Compound; Symmetry; System; Functional; Remark; Result; measured
IrMoTa2; P4/mmm, No. 123; -; PBEsol; doubtful: differences from other cells or methods may come from unequal k-meshes, smearings or other settings; softest optical mode frequency at q = 0 (negative if unstable) 107.2 cm^-1; -
TaZr2CN; C2, No. 5; -; PBEsol; -; "softest optical mode frequency at q = 0 (negative if unstable) 130.1 cm^-1; λe-ph 0.289; electron mean free path at 300 K 6.951 nm"; -
Zn2HgMg2Te5; R3m, No. 160; -; HSE06; -; softest optical mode frequency at q = 0 (negative if unstable) 21.39 cm^-1; -
AlInNa2Se2S2; C2, No. 5; -; PBEsol; -; "direction-averaged hole mass mh (harmonic mean) 0.623 m0; Hill-averaged shear modulus GH 9.25 GPa; Hill-averaged Young's modulus 24.95 GPa; ω_max(Γ) of the simulation cell 443.0 cm^-1; ΔH_mix relative to Na2InAlSe4 (I-4) and Na2InAlS4 (I-4) 2.070 meV per atom; νH 0.348"; -
delafossite CoPdO2; R-3m, No. 166; uniaxial [0001] strain of +1.5%; r²SCAN; -; "softest optical mode frequency at q = 0 (negative if unstable) 159.5 cm^-1; phonon-limited basal-plane resistivity at 300 K 3.311 μΩ cm; c-axis electron-phonon resistivity at 300 K 874.8 μΩ cm; λe-ph 0.059; electron mean free path at 300 K 47.84 nm"; "unstrained CoPdO2 (delafossite, R-3m): resistivity 2100 μΩ cm (along c, 298 K); unstrained CoPdO2 (delafossite, R-3m): resistivity 2.6 μΩ cm (in the basal plane, 300 K, transport)"
delafossite PdRhO2; -; -; PET-OMat-S (machine-learned potential); -; softest optical mode frequency at q = 0 (negative if unstable) 133.4 cm^-1; -
CeNaS2; R-3m, No. 166; -; HSE06; -; cell volume per atom 24.9 Å^3/atom; -
CaGe2Zn2; I4/mmm; -; vdW-DF2; -; cell volume per atom 22.2 Å^3/atom; volume 19.23 Å³/atom (diffraction)
Ge4SF6; R3; -; PBEsol+D3(BJ); -; average electron effective mass 0.91 m0; -
MgBa2Te2I2; I4/mmm, No. 139; -; SevenNet-0 (machine-learned potential); -; softest optical mode frequency at q = 0 (negative if unstable) -27.74 cm^-1; -
HgCsBrICl; P21/m, No. 11; -; r²SCAN; -; "mean electronic dielectric constant ε∞ 3.198; long-wavelength index of refraction (isotropic average) 1.788"; -
PtIrMnV; Pmmm, No. 47; -; r²SCAN; doubtful; cell volume per atom 14.1 Å^3/atom; -
NaGeAs; R3m, No. 160; -; PET-OMat-S (machine-learned potential); -; cell volume per atom 24.3 Å^3/atom; -
Mg2Y3Sc; P4/mmm; +3% uniaxial strain along [100]; PBEsol; -; softest optical mode frequency at q = 0 (negative if unstable) 75.15 cm^-1; -
NbTiPb2O6; P4/mmm, No. 123; under biaxial strain of +1% in the (001) plane; AM05; -; density of states within about 0.2 eV of the Fermi energy 0.253 states/eV per atom; -
WTiS2Te2; P-6m2, No. 187; uniaxial [11-20] strain of +1%; HSE06; -; calculated band gap 0.00 eV; -
LiInSb; P-3m1; -; PBEsol; -; softest optical mode frequency at q = 0 (negative if unstable) 38.89 cm^-1; -
ZnAu2TiLa; I-4m2, No. 119; -; PBEsol; -; bulk modulus B 105 GPa; -
ZnSrAsF; P4/nmm, No. 129; -; HSE06@PBE; -; calculated band gap 1.48 eV; -
LaYO3 (lanthanum yttriate); P3m1, No. 156; 1:1 superlattice; optB88-vdW; -; cell volume per atom 15.1 Å^3/atom; -
SnTiSe2Te2; P2/m; -; optB88-vdW; -; enthalpy of formation -0.53 eV per atom; -
ordered InP0.125As0.875; R3m, No. 160; -; r²SCAN; -; cell volume per atom 28.1 Å^3/atom; -
In2Ni3Sb; P6/mmm, No. 191; -; r²SCAN; -; "density of states within about 0.2 eV of the Fermi energy 0.655 states/eV per atom; unscreened plasma energy averaged over polarisation directions 5.230 eV; free-carrier plasma energy in the ab plane 4.322 eV; ωp ∥ c 6.686 eV; product of resistivity and electron mean free path, averaged over directions 10.40 10⁻¹⁶ Ω m²; resistivity–mean free path product in the basal plane 12.60 10⁻¹⁶ Ω m²"; -
Pt3CaP; P4mm, No. 99; -; PBEsol; -; "softest optical mode frequency at q = 0 (negative if unstable) 82.88 cm^-1; phonon-limited basal-plane resistivity at 300 K 33.43 μΩ cm; c-axis electron-phonon resistivity at 300 K 15.26 μΩ cm; λe-ph 0.617; electron mean free path at 300 K 6.295 nm"; -